Formula, Space group, measured, Functional, Atomic volume [Å3/atom]
TiS2 (titanium disulfide), "P2_1/c, No. 14", TiS2 (C2/m): volume = 39.12 Å³/atom (diffraction), optB88-vdW, 18.0